Calculated properties

Crystal & Symmetry & Case & Method & Remark & Lowest direct r2SCAN+G0W0 bandgap [eV] & Difference between the direct and fundamental band gaps (G0W0 from r2SCAN) [eV] & measured \\
\hline
Cs$_3$Au$_3$Bi$_2$ & R-3m, no. 166 & start: r²SCAN & G0W0 from r²SCAN & - & 2.05 & 0.11 & - \\
Ba(VO)$_2$F$_8$·H$_2$O & Fdd2, no. 43 & start: r²SCAN & G0W0 from r²SCAN & - & 7.62 & 0.00 & - \\
BaTiS$_3$ & Cc, no. 9 & start: r²SCAN & G0W0 from r²SCAN & - & 1.49 & 0.00 & BaTiS3 (hexagonal room-temperature phase, P63cm): band gap = 0.3 eV (300 K, scanning tunnelling spectroscopy) \\
Al(OH)F$_2$ & I4$_1$/amd, no. 141 & - & G0W0 from r²SCAN & - & 10.51 & 0.11 & - \\
Mg$_2$Si$_2$AsP$_3$ & C2, no. 5 & - & G0W0 from r²SCAN & - & 2.27 & 0.00 & - \\
SbAsTe3 & C2/m & start: r²SCAN & G0W0 from r²SCAN & - & 0.94 & 0.17 & - \\
Cs$_2$ZnSn & Cmcm, no. 63 & start: r²SCAN & G0W0 from r²SCAN & - & 1.30 & 0.00 & - \\
AcS2 & P21/c & - & G0W0 from r²SCAN & - & 2.66 & 0.60 & - \\
CsK$_2$LiGe$_2$Si$_2$ & Pnma, no. 62 & start: r²SCAN & G0W0 from r²SCAN & - & 2.39 & 0.00 & - \\
RbSrSi$_2$NH$_6$F$_{22}$ & P1, no. 1 & start: r²SCAN & G0W0 from r²SCAN & - & 10.96 & 0.00 & - \\
Rb$_2$PbSn & C2/c, no. 15 & start: r²SCAN & G0W0 from r²SCAN & - & 1.58 & 0.13 & - \\
Cs4TiF10 & C2 & - & G0W0 from r²SCAN & - & 6.03 & 0.00 & - \\
Sr$_8$Se$_5$S$_2$ & I4/mmm, no. 139 & start: r²SCAN & G0W0 from r²SCAN & - & 1.66 & 0.32 & - \\
TlInSe2 & I4/mcm & start: r²SCAN & G0W0 from r²SCAN & - & 1.39 & 0.00 & smallest direct gap = 1.36 eV (TlSe type, single crystal, forbidden direct transition fit, optical absorption) \\
BaV$_2$O$_2$F$_8$ & P-1, no. 2 & - & G0W0 from r²SCAN & - & 7.69 & 0.01 & - \\
Tm2S3 & P63/mcm & - & G0W0 from r²SCAN & 4f levels left out & 3.18 & 0.16 & - \\
K3Sr7V3O12(SO4)3F2 & P3 & start: r²SCAN & G0W0 from r²SCAN & - & 7.26 & 0.00 & - \\
Tm3Y13O24 & P1 & - & G0W0 from r²SCAN & 4f levels left out & 6.22 & 0.02 & - \\
InHf2TaO8 & I-42m & start: r²SCAN & G0W0 from r²SCAN & - & 4.99 & 0.06 & - \\
AlOF & Pmn21 & - & G0W0 from r²SCAN & - & 8.49 & 0.00 & - \\
Li$_5$MgAl$_3$TiF$_{20}$ & Cmm2, no. 35 & - & G0W0 from r²SCAN & - & 9.56 & 0.00 & - \\
AlWO4 & P-1 & - & G0W0 from r²SCAN & - & 2.26 & 0.17 & - \\
RbTlI$_4$ & Pnna, no. 52 & start: r²SCAN & G0W0 from r²SCAN & - & 3.45 & 0.00 & - \\
Li$_3$Be$_2$(PO$_4$)F$_4$ & I-4, no. 82 & start: r²SCAN & G0W0 from r²SCAN & - & 11.18 & 0.28 & - \\